DFT results

1. InNiCoMg [F-43m, cubic]: r2SCAN bulk modulus 108 GPa
2. PtBaF6 [R-3, rhombohedral]: r2SCAN shifted to the HSE06 gap photon energy hν at the 1 per micron onset of direct absorption 5.03 eV, calculated absorption onset relative to the band gap 0.11 eV, photon energy hν at the 10 per micron onset of direct absorption 7.12 eV, linear absorption coefficient (direct transitions, 589 nm) 0.00 per μm, η_max of an ideal 0.5 μm thick solar cell (direct transitions only) 0.0 %
3. GaZn3Pt4La2 [P-4m2, tetragonal]: r2SCAN DOS(EF) 0.46 per eV per atom
4. MnRh4Ga3 [R-3m]: r2SCAN absorption cross section per unit volume of a small sphere in water from 400 to 700 nm 14 μm²/μm³, absorption cross section per unit volume of a small sphere in water from 700 to 1350 nm 5.9 μm²/μm³
5. CoY2Ca [C2/m, monoclinic]: r2SCAN ρλ figure of merit along the worst transport axis 57.0 ×10⁻¹⁶ Ω m²
6. AuY6Se5 [C2/m, monoclinic]: r2SCAN ε″ (interband, 3 eV) 3.7, ε″ (interband, 5 eV) 5.8
7. PtFe [C2/m, monoclinic]: r2SCAN volume per atom 14.0 A^3/atom; vs lab value: PtFe (P4/mmm): volume 13.80 Å³/atom (diffraction)
8. Pu2InRbBr8 [P2/m, monoclinic]: HSE06 calculated band gap 2.58 eV
9. Nb4W3Mo2 [P-3m1]: r2SCAN (remark: metallic, and in good metals electrons carry most of the heat) electronic contribution to the thermal conductivity at 300 K (Wiedemann–Franz law) 140 W/m·K, K/G 2.57, vl 5.46 km/s, shear sound velocity 2.76 km/s, vm 3.10 km/s, Debye characteristic temperature 361 K, minimal lattice thermal conductivity (k_min) 0.94 W/m·K
10. C18H26N4O12Zn [P-1, triclinic]: r2SCAN+rVV10 elastic constant C11 47.4 GPa, elastic constant C12 24.4 GPa, elastic constant C13 24.0 GPa, elastic constant C22 27.5 GPa, elastic constant C23 21.4 GPa, elastic constant C33 48.0 GPa
11. FeHfP [P-62m, hexagonal]: r2SCAN mean Bader basin volume V_Bader of Hf 12.6 Å^3, mean Bader basin volume V_Bader of Fe 12.2 Å^3, mean Bader basin volume V_Bader of P 17.3 Å^3
12. AgAsF6 [R-3]: r2SCAN effective mass of electrons 0.64 m₀